α-MoTe2, isolated sheet, N = 2 layers
functional: r2SCAN+rVV10
electron affinity: 3.93 eV
experiment: MoTe2 (P63/mmc): electron affinity 4.14 eV (film, 5.6 nm, UPS valence edge combined with the Tauc gap)